First-principles data

* NaH3N3C3O3Cl (R3m, No. 160), -1.5% (0001) biaxial strain: DFT-r2SCAN atomic volume 13.3 A^3/atom
* HgZn3S3Te (R3m), -1.6% uniaxial strain along [1-100]: DFT-PBEsol atomic volume 22.3 A^3/atom
* TiNbVW (F-43m), at 1.5 GPa: DFT (LDA) D(E) averaged from about 0.2 eV below to about 0.2 eV above EF 1.550 states/eV per atom, ⟨vF⟩ 4.087 10⁵ m/s
* Mn2BaSb2 (I4/mmm, No. 139), ε = +3% along [100], all other strain components zero: DFT (LDA) (remark: not the ground state) D(E) averaged from about 0.2 eV below to about 0.2 eV above EF 1.040 states/eV per atom, near-EF spin polarization -35.00 %, maximum site-projected spin moment 3.218 μB; vs measured: Mn2BaSb2 (I4/mmm): ordered moment 3.83 μB (for Mn, at 6 K, by neutron diffraction, on a single crystal)
* ordered Ge0.75Si0.25O2 (Immm, No. 71): DFT-r2SCAN mass per unit volume 5.803 g/cm^3, mean nearest-neighbour (NN) spacing 1.825 Å, a-axis lattice constant 5.642 Å, lattice parameter b 6.150 Å, cell parameter along the c axis 6.168 Å, average Ge-site bond length (6 nearest neighbors) 1.880 Å
* InHg2AgS4 (I-42m, No. 121), uniaxially strained by +1% along [001]: r²SCAN+SOC strain energy 0.184 meV per atom, uniaxial tensile stress (negative in compression) 0.238 GPa
* MoLuO4Br (P-1, No. 2), uniaxially strained by -0.8% along [001]: DFT-PBEsol calculated Eg (direct) 2.050 eV
* ZnScZr2 (P4mm), on the lattice of MgScZr2: DFT-r2SCAN electron-phonon resistivity at 300 K 141.2 uOhm cm
* Sn2InLiO6 (R3, No. 146): DFT (LDA) calculated Eg (direct) 1.793 eV
* Cd5STe4 (I-4), +3.38% shear strain between [001] and [110]: PET-OMat-S (machine-learned potential) strain energy 2.379 meV per atom, stress in shear 0.663 GPa
* RuSrP (P4/nmm, No. 129), -1.6% (001) biaxial strain: LDA+SOC D(E) averaged from about 0.2 eV below to about 0.2 eV above EF 0.533 states/eV per atom
* Sn2Ag2Sr (I4/mmm, No. 139): TM E_form -0.39 eV atom⁻¹
* TiAu2F6 (P-31m, No. 162), in the unit cell of Ag2TiF6: DFT-PBEsol calculated Eg 0.52 eV
* ordered Ta0.5Nb1.5Ni (Fmm2, No. 42), in the unit cell of TaW3Ni2: DFT (LDA) D(E) averaged from about 0.2 eV below to about 0.2 eV above EF 1.119 states/eV per atom
* Ta2V2WCr (P4mm): HISS calculated Eg 0.00 eV
* Cd2Ca3Se4Te (Cm, No. 8): DFT-r2SCAN CBM effective mass 0.51 mₑ